Calculated properties

orthorhombic Ru₃Rh intermetallic (space group Pmm2)
functional: BLYP
volume: 14.6 Å³ per atom

tetragonal LiY₂AuO₂Te₂ (space group P4̄m2)
functional: MACE-MPA-0 (machine-learned potential)
K_0: 66 GPa

Pt4CuAgGa2 (space group Cmmm)
functional: DFT-LDA
remark: doubtful: it includes the strain energy of another functional's geometry
mixing energy relative to Pt₂CuGa and Pt₂AgGa in the I4/mmm structure: 11.07 meV/atom

orthorhombic Sc₂ZrAuCu₂Al₃ (space group Amm2)
functional: HSE
theoretical E_gap: 0.00 eV

monoclinic AgMgInSe₃ (silver magnesium indium selenide) (space group Cm)
functional: PET-OMat-S (machine-learned potential)
volume: 28.3 Å³ per atom

tetragonal Sr₂Ir₂GaGe (strontium iridium gallium germanide) (space group P4mm)
functional: PET-OMAD-S (machine-learned potential)
C44: 30.24 GPa
ν (Hill average): 0.199
v_L (polycrystal): 3.382 km s⁻¹
isotropic aggregate V_S: 2.073 km s⁻¹
elastic-constant Debye temperature T_D: 241.3 K

scheelite ZrGeO₄
functional: HSE
theoretical E_gap: 5.77 eV

cubic ordered Sc₃Sn₀.₅Si₀.₅O (space group Fm3̄m)
functional: WC
v_L (polycrystal): 6.143 km s⁻¹
isotropic aggregate V_S: 3.103 km s⁻¹
elastic-constant Debye temperature T_D: 407.4 K

monoclinic Ba₂LaNbO₆ (barium lanthanum niobium oxide) (space group C2/m)
functional: WC
E_f: -3.10 eV atom⁻¹

monoclinic Ag₂AuTeSe₃Br (space group Cm)
functional: SCAN
conduction-band effective mass: 0.12 m_0

Ca2SeTe (space group R-3m)
functional: PET-OMAD-S (machine-learned potential)
volume: 28.1 Å³ per atom

L12 TaRh₃
functional: WC
mean density of states in a window of roughly ±0.2 eV centred on E_F: 0.530 states/eV per atom
mean Fermi speed: 5.324 10⁵ m/s

monoclinic V₅Ni intermetallic (space group P2/m), (001) in-plane biaxial strain of +0.5%
functional: r²SCAN
unit cell dimension a: 3.011 angstrom
unit-cell parameter b: 4.201 angstrom
lattice constant c: 6.233 angstrom
D_calc: 6.800 g/cm³
mean NN distance: 2.501 angstrom
minimum first-shell coordination distance d_min of Ni: 2.501 angstrom

hexagonal MoN (molybdenum nitride) (space group P6₃/mmc), (101̄0) in-plane biaxial strain of +2.4%
functional: HSE
volume: 10.1 Å³ per atom
lab value: unstrained MoN (P63mc): volume 10.01 Å³/atom (diffraction)

MgCdZn3Se5 (space group Imm2)
functional: r²SCAN
D_calc: 4.918 g/cm³
mean NN distance: 2.501 angstrom
unit cell dimension a: 4.097 angstrom
unit-cell parameter b: 4.100 angstrom
lattice constant c: 29.26 angstrom
average nearest-neighbor distance at the 4-coordinate Se site: 2.519 angstrom

orthorhombic Zr₂CoSi₂ (zirconium cobalt silicide) (space group Immm), lattice fixed to that of Zr₂PdSi₂
functional: HSE
softest optical mode frequency at q = 0 (negative if unstable): 146.6 1/cm

Ti4GePN2 (space group P-6m2), on the lattice of V4GePN2
functional: r²SCAN
mean density of states in a window of roughly ±0.2 eV centred on E_F: 0.392 states/eV per atom

ScTa5 (space group Cmmm)
functional: r²SCAN
D_calc: 14.04 g/cm³
mean NN distance: 2.847 angstrom
unit cell dimension a: 4.756 angstrom
unit-cell parameter b: 9.867 angstrom
lattice constant c: 4.786 angstrom
d_avg (Ta site to first-shell neighbours): 3.031 angstrom

tetragonal Nb₃Ru₄Cu intermetallic (space group I4/mmm)
functional: HISS
theoretical E_gap: 0.00 eV

cubic RbGaH₄ (rubidium gallium hydride) (space group F4̄3m), (111) in-plane biaxial strain of -0.5%
functional: GGA-PBEsol
softest optical mode frequency at q = 0 (negative if unstable): 81.30 1/cm
ε_∞ (isotropic average): 2.839
long-wavelength index of refraction (isotropic average): 1.685
birefringence (n_e − n_o): -0.001

cubic LaRhTe (lanthanum rhodium telluride) (space group F4̄3m)
functional: GGA-PBEsol
conduction-band effective mass: 0.33 m_0

cyclohexaselenium (Se)
functional: HSE06+D3
theoretical E_gap: 2.42 eV
lab value: band gap 1.9 eV (rhombohedral (Se6 rings))

TaCo2As2 (space group P-3m1), on the lattice of TaCo2P2
functional: r²SCAN
theoretical E_gap: 0.00 eV

rhombohedral CuScTe₂ (copper scandium telluride) (space group R3m)
functional: evGW@r²SCAN
theoretical E_gap: 1.17 eV